Calculated properties

Task: estimate the r2SCAN meta-GGA result for ZnSc8Hf4Zr2N15 (I4/m).
Answer: net magnetic moment 0.0 μB/atom

Q: What does r2SCAN meta-GGA give for hexagonal Pa3Tc2RhSn3 (P-62m, hexagonal)?
A: The density is 11.80 g/cm³, the energy above competing phases is 14 meV/atom, the cohesive energy is 5.72 eV/atom and the states at Fermi level is 0.57 per eV per atom.

Q: What does r2SCAN+D4 give for trigonal AlSi2S (P-3m1, trigonal) (temperature: 300)?
A: The lattice thermal conductivity along c at 300 K by the Boltzmann equation in r2SCAN is 2.57 W/(m K).

Task: estimate the HSE06 hybrid DFT result for cinnabar (HgS) (P3_221, trigonal).
Answer: theoretical least direct gap 2.26 eV
In the lab, it shows a band gap of 2.0 eV.

Task: estimate the Boltzmann equation in r2SCAN result for spinel MgCr2O4 (temperature: 300) (remark: without scattering by spins).
Answer: mean lattice thermal conductivity at 300 K by the Boltzmann equation in r2SCAN 54.87 W/(m K), lattice thermal conductivity in its worst direction at 300 K by the Boltzmann equation in r2SCAN 54.87 W/(m K) and ratio of the best direction's lattice thermal conductivity to the worst's at 300 K by the Boltzmann equation in r2SCAN 1.00

Q: What does r2SCAN+rVV10 give for triclinic CdGa3SnP5 (P1, triclinic) (temperature: 300)?
A: The lattice thermal conductivity along c at 300 K by the Boltzmann equation in r2SCAN is 24.20 W/(m K).

Task: estimate the r2SCAN+rVV10 result for orthorhombic Zn2BiSb3 (P2_12_12_1, orthorhombic).
Answer: net magnetic moment 0.0 μB/atom

Task: estimate the r2SCAN meta-GGA result for monoclinic Cs4NiPdSbP3 (P2_1/m, monoclinic).
Answer: net magnetic moment 0.0 μB/atom

Task: estimate the r2SCAN meta-GGA result for hexagonal MoReOs6 (P-6m2, hexagonal).
Answer: reflectance at 58.4 nm by TDDFT 45.7 %, reflectance at 30.4 nm by TDDFT 1.25 %, depth of absorption at 58.4 nm by TDDFT 3.6 nm and depth of absorption at 30.4 nm by TDDFT 16.6 nm

Task: estimate the r2SCAN meta-GGA result for triclinic Ca2PbGe2SiO9 (P-1, triclinic).
Answer: volume 14 Å³/atom

Task: estimate the r2SCAN meta-GGA result for Cs2Pb2O3 (I213).
Answer: theoretical least direct gap 2.08 eV

Task: estimate the Meep, on r2SCAN result for YZnAl (P63/mmc).
Answer: wire-grid extinction ratio at 365 nm 30.7 dB and wire-grid transmittance at 365 nm 65 %